MgZnS₂ (Pmn2₁) | r2SCAN meta-GGA | B_0: 68 GPa
HfNiCuIn (P3̄m1) | r2SCAN meta-GGA | B_0: 142 GPa
Re₃N (P6̄m2) | r2SCAN meta-GGA | B_0: 417 GPa [observed: bulk modulus 395 GPa (hexagonal, powder, experimental bulk modulus from cited work)]
FeCo₃ (Imma) | r2SCAN meta-GGA | B_0: 203 GPa